Calculated properties

With r2SCAN, we obtain for InNaSeS (R3m, rhombohedral) a volume of 22.5 Å³ per atom.
Calculations on Al2Re3 (I4/mmm, tetragonal) with r2SCAN yield a formation energy of -0.15 eV per atom.
Calculations on Ta2Fe3Mn3O12 (P1, triclinic) with r2SCAN yield a density of 6.67 g/cm³ and a cohesive energy of 5.92 eV/atom.
Calculations on WBiLuO6 (Pc, monoclinic) with HSE06 yield a calculated band gap of 3.89 eV.
With r2SCAN, we obtain for scheelite-type MoCaO4 a volume of 12.9 Å³ per atom. Experiment gives it a volume of 12.99 Å³/atom (298 K, diffraction).
With G0W0@HSE06, we obtain for TlLiTeCl6 (P312, trigonal) (start: HSE06) a least direct gap by G0W0 from HSE06 of 4.58 eV and an excess of the least direct gap over the band gap by G0W0 from HSE06 of 0.28 eV.
With r2SCAN, we obtain for CuSrSi2O6 (I4/m, tetragonal) a net magnetic moment of 0.00 μB per atom.
Calculations on HfTi4MnSb2 (I4/mcm) with r2SCAN yield a volume of 18.4 Å³ per atom.